Li<sub>2</sub>PdO<sub>3</sub> (No. 12) | r²SCAN | cell volume per atom: 9.0 Å³ per atom
HBO<sub>2</sub> (No. 146) | r²SCAN | cell volume per atom: 7.2 Å³ per atom; vs measured: HBO2 (P21/c): volume = 8.88 Å³/atom (diffraction)
CsNbN2 (P41212) | GGA-PBE | cell volume per atom: 21.8 Å³ per atom
Cu4TiSe4 (P-43m) | HSEsol | cell volume per atom: 19.4 Å³ per atom
Hf(SeO<sub>3</sub>)<sub>2</sub> (No. 14) | GGA-PBE | cell volume per atom: 16.9 Å³ per atom
CaAg3Al2 (P6/mmm) | r²SCAN | cell volume per atom: 19.7 Å³ per atom
WOs<sub>5</sub>B<sub>2</sub> (No. 187) | r²SCAN | cell volume per atom: 12.4 Å³ per atom
Cs<sub>3</sub>CuO<sub>3</sub> (No. 12) | r2SCAN+rVV10 | cell volume per atom: 22.4 Å³ per atom
NaBe<sub>2</sub>(BO<sub>3</sub>)F<sub>2</sub> (No. 5) | r²SCAN | cell volume per atom: 10.1 Å³ per atom
PdTiF<sub>6</sub> (No. 148) | r2SCAN+rVV10 | cell volume per atom: 12.8 Å³ per atom
MgMn<sub>6</sub>Ge<sub>6</sub> (No. 65) | r²SCAN | cell volume per atom: 15.1 Å³ per atom
LiLuW<sub>2</sub>O<sub>8</sub> (No. 13) | r2SCANh | cell volume per atom: 11.8 Å³ per atom
KNaCoO<sub>3</sub> (No. 107) | r2SCAN+U | cell volume per atom: 13.7 Å³ per atom
Ni2Mn3Ti3O12 (R3) | r2SCAN+U | cell volume per atom: 10.3 Å³ per atom
Cs<sub>3</sub>GaCl<sub>6</sub> (No. 20) | r2SCAN+rVV10 | cell volume per atom: 32.3 Å³ per atom
Sc<sub>7</sub>Cl<sub>10</sub> (No. 12) | r²SCAN | cell volume per atom: 24.6 Å³ per atom; vs measured: volume = 23.71 Å³/atom (diffraction)